half-Heusler GePdTi by LDA -> bulk modulus 162 GPa
chromium ditelluride [Pa-3] by PBEsol -> magnetic moment 0.77 μB per atom; vs observed: CrTe2 (P-3m1): saturation moment per atom 0.5667 μB
PbSSeSn [R3m], -2% biaxial strain parallel to (0001) by r2SCAN -> calculated smallest direct gap 0.300 eV
Co<sub>2</sub>MoNb<sub>2</sub>Ta [Cmmm] by SG4 (remark: without LO-TO splitting) -> highest zone-center phonon 263 cm⁻¹
AgNO3 [R3c] by PBEsol+D3(BJ) -> volume 12.4 Å³ per atom; vs observed: AgNO3 (Pbca): volume 12.97 Å³/atom (diffraction)
GeLaRuSi<sub>2</sub> [Fmm2] by MN15-L -> density of states within about 0.4 eV of the Fermi level 0.355 states/eV per atom
CuGaMg<sub>4</sub> [I422] by optB86b-vdW -> density of states within about 0.2 eV of the Fermi level 0.382 states/eV per atom
Al<sub>3</sub>As<sub>3</sub>GaSb [P3m1], +2.4% biaxial (0001) strain at constant perpendicular cell length by rMGGAC (remark: doubtful: the run may have ended in a false, metastable or unconverged electronic or spin state) -> calculated band gap 1.30 eV